| Crystal | Space group | System | Method | Result | measured |
|---|---|---|---|---|---|
| Mn(AsF6)2 (manganese(II) hexafluoroarsenate) | No. 148 | - | r2SCAN+U | net spin moment 0.00 μB per atom | - |
| ZrNb3O6 | R-3 | no spin | r²SCAN | mass density 5.50 g/cm^3; atomization energy per atom 7.08 eV atom⁻¹ | - |
| Mn6Zn2N | I4/mmm | (001) surface | r²SCAN | γ_surf 1.45 J/m² | - |
| MgCu | No. 221 | - | r²SCAN | mean atomic volume 15.2 Å³/atom | - |
| TlTiCl3 | Cmcm | - | r2SCAN+U+rVV10 | net spin moment 0.00 μB per atom | - |
| LiYPtPb | F-43m | - | GGA-PBE | mean atomic volume 20.1 Å³/atom | - |
| KCaCo2N2 | P-4m2 | double counting: fixed, kelvin: 600 | PBEsol+DMFT at 600 K with a fixed double counting | proportion of states on the magnetic ions at the poorer edge of the DMFT band gap, defined as 0 if the gap is absent or set by a broad band 0.0 % | - |
| Rb2LiGaBr6 | No. 225 | - | r2SCAN+rVV10 | net spin moment 0.00 μB per atom | - |
| CaYbO2 | No. 166 | - | r²SCAN | net spin moment 0.00 μB per atom | - |
| CuCdFe4O8 | Cm | - | r2SCAN+U | net spin moment 0.79 μB per atom | - |
| LiF (lithium fluoride) | No. 136 | compare: structure | RPBE | V0 (RPBE) 11.53 Å³/atom; RPBE formation energy -2.870 eV atom⁻¹ | LiF (Fm-3m): volume 8.17 Å³/atom (diffraction), formation enthalpy -616.9 kJ/mol, or -3.197 eV/atom (298 K, NIST-JANAF thermochemical tables) |
| Y2Pd6B | No. 225 | - | r²SCAN | mean atomic volume 16.2 Å³/atom | - |
| BaAuSb | No. 194 | - | r2SCAN+rVV10 | shear modulus μ 32 GPa; E 79 GPa | - |
| Li2MnSiO4 | P1 | - | r2SCAN+U | mean atomic volume 10.6 Å³/atom | Li2MnSiO4 (Pmn21): volume 10.52 Å³/atom (295 K, diffraction) |
| double perovskite Ca2LuNbO6 | - | - | GGA-PBE | net spin moment 0.00 μB per atom | - |
| Lu2O2IBr | No. 11 | - | HSEsol | mean atomic volume 24.9 Å³/atom | - |
| Rb2PdTe | Cmcm | - | HSE | formation energy from the elements -0.83 eV atom⁻¹ | - |
| RbK2NpO4 | No. 123 | - | r²SCAN | formation energy from the elements -2.36 eV atom⁻¹ | - |
| Cr3CNCl2 | No. 160 | - | r2SCAN+rVV10 | formation energy from the elements -0.83 eV atom⁻¹ | - |
| LiErO2 | I4/mcm | - | r²SCAN | mean atomic volume 10.0 Å³/atom | LiErO2 (I41/amd): volume 12.53 Å³/atom (diffraction) |
| PrScSi | No. 139 | - | GGA-PBE | mean atomic volume 24.8 Å³/atom | - |
| MoMn2B4 | No. 71 | - | GGA-PBE | net spin moment 0.49 μB per atom | - |
| CuHfNS | P4/nmm | - | r²SCAN | mean atomic volume 14.3 Å³/atom | - |
| Eu2Si | No. 62 | - | r²SCAN | mean atomic volume 29.2 Å³/atom | volume 30.87 Å³/atom (diffraction) |
| ScBe | No. 221 | - | r²SCAN | formation energy from the elements -0.06 eV atom⁻¹ | - |
| Zr6N7 | No. 146 | - | r²SCAN | mass density 6.94 g/cm^3; signed distance to the hull of all other phases (positive above) 230 meV atom⁻¹; atomization energy per atom 6.85 eV atom⁻¹; density of states at the Fermi level 0.44 per eV per atom | - |
| BaNi2Sb2 | No. 129 | - | r²SCAN | K0 75 GPa | - |
| Ca2FeNbO6 | No. 146 | - | r2SCAN+U | formation energy from the elements -2.92 eV atom⁻¹ | - |
| Ag3Sb | No. 25 | - | GGA-PBE | net spin moment 0.00 μB per atom | - |
| MnAlO2(OH)2 | No. 6 | - | r²SCAN | formation energy from the elements -2.04 eV atom⁻¹ | - |
| BeB2 (beryllium diboride) | No. 194 | - | GGA-PBE | shear modulus μ 185 GPa; E 433 GPa | BeB2 (P6/mmm): shear modulus 154 GPa (ceramic, contains a small amount of Be2B, sample density 2.25 g/cm3) |
| Li2Ag4S3 | I-42m | - | r²SCAN | mean atomic volume 20.4 Å³/atom | - |